Computed values

tetragonal YTaAg3Ga3 (P-4m2) (biaxially strained by +1% in the (110) plane) was studied in DFT-r2SCAN (remark: doubtful), where its electronic density of states near the Fermi level (within about 0.2 eV) equals 0.463 states/eV per atom.
A sheet of Ga3As3H2 was studied in HSE06@PBE, where its calculated smallest direct gap equals 1.524 eV.
trigonal V6CN2 (P312) was studied in PET-MAD-S 1.6 (machine-learned potential), where its lowest zone-center optical phonon frequency (negative if imaginary) equals 164.7 cm-1.
orthorhombic Sr2HfTiO6 (Pmm2) (biaxially strained by -1.5% in the (010) plane) was studied in DFT-r2SCAN (remark: doubtful), where its electron effective mass m* equals 0.95 m0.
monoclinic InGaAl2O6 (Cm) was studied in DFT-PBE, where its atomic volume equals 11.4 Å^3/atom.
Within BLYP, hexagonal SiO2 (P6322) (under 2 GPa pressure) is found to have an atomic volume of 15.8 Å^3/atom. As measured, SiO2 (P3221) at ambient pressure has a volume of 13.03 Å³/atom (diffraction).
orthorhombic CaLaAuSi3 (Amm2) (biaxially strained by -1.5% in the (001) plane) was studied in DFT (LDA), where its calculated band gap Eg equals 0.00 eV.
Within DFT-PBE, monoclinic Ge5SiN8 (Pm) is found to have a lowest zone-center optical phonon frequency (negative if imaginary) of 108.5 cm-1 and a mean electronic dielectric constant ε∞ of 5.055.
Within DFT-PBEsol, hexagonal Y3TiO6 (P-62m) is found to have an electronic density of states near the Fermi level (within about 0.2 eV) of 0.477 states/eV per atom, a spin polarisation of the electronic states near the Fermi level of 69.58 % and a largest single-site spin moment (m_max) of 0.513 μ_B.
hexagonal Pd4GeV (P-6m2) was studied in DFT-PBEsol, where its electronic density of states near the Fermi level (within about 0.2 eV) equals 0.966 states/eV per atom, its spin polarisation of the electronic states near the Fermi level equals 38.33 % and its largest single-site spin moment (m_max) equals 1.423 μ_B.
Within DFT-PBEsol, orthorhombic Fe2GaSb (Pmn21) is found to have a magnetic moment of 0.91 μB per atom.
TiNbCo6 (P4/mmm) (-2% uniaxial strain along [001]) was studied in DFT-PBE, where its electronic density of states near the Fermi level (within about 0.2 eV) equals 1.085 states/eV per atom.
Within DFT-r2SCAN, orthorhombic BaSrHfPbO6 (Pmm2) (keeping the BaSrHfTiO6 lattice) is found to have an electron effective mass m* of 0.35 m0.
Within PET-MAD-S 1.6 (machine-learned potential), trigonal Hf6CN5 (P-3m1) is found to have a GH of 140.5 GPa, a Hill-averaged Young's modulus of 349.0 GPa, a second-order elastic constant C11 of 403.9 GPa, a second-order elastic constant C12 of 119.0 GPa, a second-order elastic constant C13 of 155.9 GPa and a second-order elastic constant C33 of 361.5 GPa.
hexagonal Mg3Ir (P63/mmc) (biaxially strained by +4.5% in the (0001) plane) was studied in DFT-PBE, where its electronic density of states near the Fermi level (within about 0.2 eV) equals 0.378 states/eV per atom.
cubic MnCoAgSn (F-43m) (under uniaxial strain of +1.6% in the [111] direction) was studied in SCAN, where its magnetic moment equals 1.49 μB per atom.
Within HSE06@PBE, rhombohedral GaAlN2 (R-3m) is found to have a calculated band gap Eg of 3.62 eV.
Within DFT-PBE, ferroelectric orthorhombic HfO2 (biaxially strained by -1.5% in the (001) plane) is found to have a ΔE vs. the undeformed cell of 7.202 meV per atom and an average in-plane stress (σxx + σyy)/2 (tensile > 0) of -6.962 GPa.
hexagonal VRuSi (P-62m) (keeping the MoRuSi lattice) was studied in DFT-PBE, where its magnetic moment equals 0.18 μB per atom.
Within TPSS, monoclinic Nb3ZrN4 (C2/m) (keeping the Hf3ZrN4 lattice) is found to have a calculated band gap Eg of 0.00 eV.
Within optB88-vdW, orthorhombic IrGe (Pnma) (biaxially strained by +0.5% in the (001) plane) is found to have a calculated band gap Eg of 0.00 eV. In the lab, unstrained IrGe (B13, MnP type, Pnma) shows a band gap of 0 eV (a metal, no gap).
Within DFT-PBEsol, AuAg3In (R3m) (+1.5% biaxial strain in the (0001) plane) (remark: doubtful) is found to have a ΔE vs. the undeformed cell of 3.108 meV per atom.
Within DFT-PBE, rhombohedral In4GaP3Sb2 (R3m) (remark: doubtful: it includes the strain energy of another functional's geometry) is found to have a heat of formation of -0.12 eV atom⁻¹.
tetragonal Sc3AlN4 (P4/mmm) (under uniaxial strain of -1.2% in the [110] direction) was studied in DFT-PBEsol, where its lattice constant a equals 3.097 angstrom, its c-axis lattice parameter equals 8.742 angstrom, its density equals 4.316 g/cm3, its mean nearest-neighbour distance equals 2.117 angstrom, its shortest Sc nearest-neighbour distance equals 2.114 angstrom and its maximum first-shell bond length around scandium equals 2.288 angstrom.
monoclinic ZrTi3Si2Ge2 (Pm) (under 12 GPa pressure) was studied in DFT-r2SCAN, where its electronic density of states near the Fermi level (within about 0.2 eV) equals 0.341 states/eV per atom.
B4 MgS was studied in PBE0@PBE, where its calculated smallest direct gap equals 5.191 eV.
Cu15Al4 (P4/mmm) (+1.5% biaxial strain in the (001) plane) was studied in DFT-r2SCAN, where its atomic volume equals 12.4 Å^3/atom.
InGaZnO4 (R3m) (+1.6% biaxial strain in the (0001) plane) was studied in PET-MAD-S 1.6 (machine-learned potential), where its atomic volume equals 11.8 Å^3/atom.
tetragonal SO2 (P43212) was studied in PET-OMAD-S (machine-learned potential), where its second-order elastic constant C44 equals 3.77 GPa.
orthorhombic GaBO2S (Ima2) (applied [010]–[001] shear of +3.6%) was studied in DFT-PBEsol (remark: doubtful), where its hole conductivity effective mass (directional harmonic mean) equals 2.820 m0.
Within DFT-r2SCAN, orthorhombic Ba2LaCu3O7 (Pmmm) (under 7.5 GPa pressure) is found to have a maximum first-shell bond length around oxygen of 1.951 angstrom and a relative volume change of -5.199 %.
trigonal BaCdSnH2 (P3m1) was studied in MACE-MPA-0 (machine-learned potential), where its GH equals 22.03 GPa, its Hill-averaged Young's modulus equals 53.93 GPa, its second-order elastic constant C11 equals 80.28 GPa, its second-order elastic constant C12 equals 30.99 GPa, its second-order elastic constant C13 equals 20.32 GPa and its second-order elastic constant C33 equals 30.18 GPa.